Calculated properties

rVV10 gives a (110) slab of Pd8Te (space group I4/mmm) (11.7 Å film) a vacuum work function of 5.25 eV.

r2SCAN predicts that substitutional Pd on the In site (Pd_In) in InNbO4 (space group P2/c) (1 in 4) has a total spin moment m_s of the cell of 1 μB and a maximum spin magnetic moment on a single atom of 0.607 μB.

In experiments on undoped ZrS3 (P21/m), the optical gap is 2.0 eV (rounded literature value). OFR2 gives substitutional Li on the S site (Li_S) (site 1 of 3) in ZrS3 (space group P21/m) (1 in 24) a computed max. energy gap near E_F of 0.944 eV and a computed E_LUMO − E_HOMO of 0.000 eV.

LDA predicts that a neutral Ge monovacancy (V_Ge) (site 2 of 2) in Ge4Sb2Te7 (space group R-3m) (52-atom cell, from the pure elements) (remark: doubtful) has an energy of formation of 0.23 eV.

r2SCAN+D3(BJ) predicts that InGeTe3 (space group P-31m) has a K_0 of 26 GPa.

r2SCAN gives the (110) surface of Pt2Ni5Ga2 (space group C2/m) (10.1 Å film) a surface formation energy of 2.17 J m-2.

HSE06 gives substitutional Ta on the vanadium site (Ta_V) in VSe (space group Cmcm) (1 in 16) a computed max. energy gap near E_F of 1.404 eV, a computed E_LUMO − E_HOMO of 1.404 eV, a total spin moment m_s of the cell of 0.000 μB and a maximum spin magnetic moment on a single atom of 2.616 μB.

vdW-DF2 predicts that Y3ScIr4 (space group P4/mmm) (remark: doubtful) has a density of states within about 0.2 eV of the Fermi energy of 0.355 states/eV per atom.

PBEsol predicts that Ca4La2As3O2 (space group I4/mmm) has a heat of formation of -1.94 eV/atom.

HSE06 predicts that the (001) surface of CaPt4Ge2 (space group P42/mnm) (7.9 Å film) has a density of states within about 0.2 eV of the Fermi energy of 0.329 states/eV per atom.

PBEsol predicts that the (101) surface of SrLa4 (space group I4/mmm) (11.0 Å film) has a computed energy band gap of 0.00 eV.

DD-RSH-CAM gives a neutral Cs monovacancy (V_Cs) (10-fold site) in Cs3GeF7 (space group P4/mbm) (44-atom cell) a computed max. energy gap near E_F of 6.941 eV, a computed E_LUMO − E_HOMO of 2.446 eV, a total spin moment m_s of the cell of 1 μB and a maximum spin magnetic moment on a single atom of 0.474 μB.

PBEsol+D3 gives Al2TeSeS3 (space group Cm) a computed energy band gap of 1.19 eV.

MS-B86bl predicts that LaIrZn (space group P-62m) has a density of states within about 0.4 eV of the Fermi energy of 0.490 states/eV per atom.

LAK predicts that substitutional Pd on the Ag site (Pd_Ag) in Ca2AgSi3 (space group Fmmm) (1 in 4) (remark: doubtful: it includes the strain energy of another functional's geometry) has an energy of substitution of -1.45 eV.

r2SCAN gives a neutral Pd monovacancy (V_Pd) (site 1 of 3) in La2Pd4Al3Si (space group P-4m2) (30-atom cell, from the pure elements) an energy of formation of 2.01 eV.

PBEsol predicts that neutral Nb on the W site (Nb_W) (next to 4 Mo, 2 Nb and 2 W) in Nb3W3Mo2 (space group Immm) (32-atom cell) has a density of states within about 0.4 eV of the Fermi energy of 0.543 states/eV per atom.

r2SCAN0 gives SnBiSe3 (space group R-3) a computed energy band gap of 1.33 eV.

HSE06 predicts that a (110) slab of PtNiZn3 (space group C2/c) (8.2 Å film) (remark: doubtful: it includes the strain energy of another functional's geometry) has a surface formation energy of 1.44 J m-2.

TASK gives Te3As4 (space group R-3m) (remark: doubtful) a density of states within about 0.4 eV of the Fermi energy of 0.159 states/eV per atom.

rev-vdW-DF2 gives SrBi2O4 (space group C2/m) a mean atomic volume of 18.2 Å³/atom.

r2SCAN+D3(BJ)-ATM predicts that a (100) slab of Ba2YTaO6 (space group I4/m) (11.8 Å film) has an EA of 1.93 eV.

BEEF-vdW predicts that a neutral Mg monovacancy (V_Mg) in MgPd2Ga (space group P4/mmm) (32-atom cell, from the pure elements) (remark: doubtful: it includes the strain energy of another functional's geometry) has an energy of formation of 1.34 eV.

HSE06 gives substitutional Cr on the Mo site (Cr_Mo) in MoP2 (space group Cmc21) (1 in 12) a density of states within about 0.4 eV of the Fermi energy of 0.121 states/eV per atom.